InGaSe2 (Cm) was studied in LDA, where its calculated lowest direct bandgap equals 1.152 eV.
Measurements on bulk InSe (rhombohedral, R3m) find a smallest direct gap of 1.35 eV. A 2D sheet of monoclinic indium monoselenide (4 layers) was studied in LDA, where its calculated lowest direct bandgap equals 1.367 eV.
In the lab, LaAlO3 (perovskite, R-3c) shows a band gap of 5.6 eV. Within HSE06@PBE, LaAlO3 (I4/mcm) is found to have a calculated lowest direct bandgap of 5.352 eV.
The (001) face of orthorhombic niobium nitride Nb3N5 (Cmcm, orthorhombic) (15.5 Å film) was studied in PW91, where its calculated lowest direct bandgap equals 0.946 eV.
Within HSE06@PBE, the (010) face of monoclinic ordered In0.2Ga0.6Al0.2As (Cm, monoclinic) (4.1 Å film) is found to have a calculated lowest direct bandgap of 2.283 eV.
Experimentally, bulk YN (Fm-3m) has a smallest direct gap of 1.45 eV (powder, optical absorption edge). The (110) face of rock-salt yttrium nitride (8.7 Å film) was studied in SCAN, where its calculated lowest direct bandgap equals 0.293 eV.
Within PBEsol, a (001) surface slab of Na3PS4 (sodium thiophosphate) (about 14 Å thick (on the ordered crystal's own axes)) is found to have a calculated lowest direct bandgap of 2.394 eV.
As measured, bulk GaN (zincblende, F-43m) has a band gap of 3.28 eV. The (110) face of zinc-blende gallium nitride (F-43m, cubic) (8.0 Å film) was studied in PBE0@PBE, where its calculated lowest direct bandgap equals 3.524 eV.